{"formula": "Ag2ZnTeI2", "sg": "P63mc", "xc": "r2SCAN+rVV10", "calculated direct band gap [eV]": 1.64}
{"formula": "cesium bismuth double molybdate (CsBiMo2O8)", "sg": "Pccm", "xc": "DFT (r2SCAN)", "CBM effective mass [m_0]": 1.30}
{"formula": "Ta2NbSe2", "sg": "I4/mmm", "xc": "DFT (r2SCAN)", "transport spin polarisation Pt (negative for minority spin) [%]": 0.0, "minimum plasma frequency over all directions [eV]": 1.76, "plasma frequency maximized over polarization directions [eV]": 5.28, "resistivity × mean free path (ρλ) [10⁻¹⁶ Ω m²]": 18.2, "resistivity times electron mean free path along the axis where the product is smallest [10⁻¹⁶ Ω m²]": 12.8, "resistivity scaling figure of merit ρ0 × λ (worst axis) [10⁻¹⁶ Ω m²]": 109.0}
{"formula": "YThCTe", "sg": "R3m", "xc": "DFT (r2SCAN)", "atomic volume [Å3/atom]": 23.8}
{"formula": "BeRh2O4", "sg": "Fd-3m", "xc": "DFT (r2SCAN)", "magnetization M [μ_B/atom]": 0.00}
{"formula": "RbBiB2O6", "sg": "Ama2", "xc": "DFT (r2SCAN)", "magnetization M [μ_B/atom]": 0.00}
{"formula": "tetrapotassium orthosilicate (K4SiO4)", "sg": "P21/c", "xc": "DFT (r2SCAN)", "formation enthalpy [eV atom⁻¹]": -2.21}
{"formula": "Li21Nb3Cu2Te4", "sg": "P4/nmm", "case": "treated as non-magnetic", "xc": "DFT (r2SCAN)", "mass per unit volume [g/cm3]": 2.83, "cohesion energy [eV atom⁻¹]": 2.75, "DOS at EF [per eV per atom]": 0.328}
{"formula": "plumbous iodide (PbI2)", "sg": "P21/c", "measured": "PbI2 (P-3m1): highest zone-centre phonon 93.97 cm⁻¹ (film, Raman spectroscopy)", "xc": "r2SCAN+rVV10", "remark": "without LO-TO splitting", "highest Γ-point phonon frequency [cm^-1]": 105}
{"formula": "Ga2SeS", "sg": "Pnma", "xc": "hybrid DFT (HSE06)", "calculated direct band gap [eV]": 2.12}
{"formula": "Li3Sn", "sg": "R-3m", "xc": "r2SCAN, for the best-conducting or the mean polarisation", "remark": "above a zero of ε1 at 1.33 eV that is too damped to count", "energy of the first plasmon for the polarisation of highest conductivity or averaged over polarisations [eV]": 12.11}
{"formula": "LiTi2SbO6", "sg": "R3", "xc": "DFT (r2SCAN)", "mass per unit volume [g/cm3]": 4.63, "cohesion energy [eV atom⁻¹]": 5.67}
{"formula": "NaSnSbTe3", "sg": "P3m1", "xc": "hybrid DFT (HSE06)", "calculated E_gap [eV]": 0.75}
{"formula": "Tl2CaF4", "sg": "I4/mmm", "xc": "DFT (r2SCAN)", "ε(0)": 9.1}
{"formula": "lithium strontium orthosilicate (Li2SrSiO4)", "sg": "P3121", "xc": "BEEF-vdW", "atomic volume [Å3/atom]": 11.7}
{"formula": "LaIrGe", "sg": "P-6m2", "xc": "DFT (PBE)", "magnetization M [μ_B/atom]": 0.00}
{"formula": "Ge2SiC3", "sg": "Cmc21", "xc": "DFT (r2SCAN)", "hole effective mass in the heaviest direction [m_0]": 1.23, "hole DOS mass [m_0]": 1.24, "separation ΔE between the top valence band and the next lower band at the hole band edge [eV]": 0.01, "smallest energy separation to the next band among states near the valence band maximum [eV]": 0.01}
{"formula": "NaOH·H2O", "sg": "Cc", "xc": "PBE0", "calculated E_gap [eV]": 6.43}
{"formula": "BaSr2", "sg": "I4/mmm", "xc": "PBEsol with the coupling to phonons", "Sommerfeld constant γ [mJ/(mol K²)]": 9.03}
{"formula": "LB4 (Li2B4O7)", "sg": "I41cd", "xc": "DFT (PBEsol)", "optical dielectric constant": 2.62, "lowest zone-center optical phonon frequency [cm^-1]": 94, "highest zone-centre vibrational frequency including the LO shift [cm^-1]": 1480, "inverse effective dielectric constant (1/ε∞ − 1/ε_0)": 0.221}
{"formula": "BaAl2Te4", "sg": "I422", "xc": "r2SCAN+rVV10", "formation enthalpy [eV atom⁻¹]": -1.05}
{"formula": "tungsten monocarbide (WC)", "sg": "P63/mmc", "measured": "WC (hexagonal, P-6m2): density 15.6 g/cm³, cohesive energy 8.31 eV per atom (atomization energy from thermochemical data at 298 K)", "xc": "DFT (r2SCAN)", "mass per unit volume [g/cm3]": 15.77, "cohesion energy [eV atom⁻¹]": 7.88, "DOS at EF [per eV per atom]": 0.256}
{"formula": "CaTh2CN2", "sg": "P-3m1", "xc": "r2SCAN with spin-orbit coupling", "r²SCAN bandgap Eg with SOC [eV]": 0.00, "topological Eg (r2SCAN) [eV]": 0.00}
{"formula": "SnPo", "sg": "Fm-3m", "xc": "r2SCAN+rVV10", "magnetization M [μ_B/atom]": 0.00}
{"formula": "KBi(SO4)2", "sg": "P-3", "xc": "DFT (r2SCAN)", "magnetization M [μ_B/atom]": 0.00}
{"formula": "Pb7GeS8", "sg": "P213", "xc": "DFT (r2SCAN)", "optical dielectric constant": 11.10}
{"formula": "PbCdF6", "sg": "R-3", "xc": "DFT (r2SCAN)", "frequency of the highest optical mode at q = 0 neglecting LO–TO splitting [cm^-1]": 541, "strongest Raman mode frequency [cm^-1]": 541, "Raman scattering efficiency of the strongest peak above 50 cm⁻¹ [10⁻⁹ per cm and steradian]": 360.5, "total Raman scattering efficiency above 50 cm⁻¹ (excluding LO modes) [10⁻⁹ per cm and steradian]": 480.1, "area of the strongest Raman peak normalized to the total area above 50 cm⁻¹ (LO phonons omitted) [%]": 75}
{"formula": "CsTl2F3", "sg": "I4/mmm", "xc": "DFT (r2SCAN)", "calculated direct band gap [eV]": 3.35}
{"formula": "lithium aluminum tetrafluoride (LiAlF4)", "sg": "Cccm", "xc": "PBE0", "formation enthalpy [eV atom⁻¹]": -3.54}
{"formula": "NiCr2Se2S2", "sg": "C2/m", "xc": "DFT (r2SCAN)", "largest atom-resolved magnetic moment [μ_B]": 2.81, "μ_0M_s [T]": 0.00, "lowest energy among non-FM spin configurations, referenced to FM [meV per magnetic atom]": -52.2}
{"formula": "AgBiCdF6", "sg": "P-6", "xc": "hybrid DFT (HSE06)", "calculated E_gap [eV]": 4.97}
{"formula": "RbCaIrH6", "sg": "F-43m", "xc": "DFT (PBEsol)", "atomic volume [Å3/atom]": 12.5}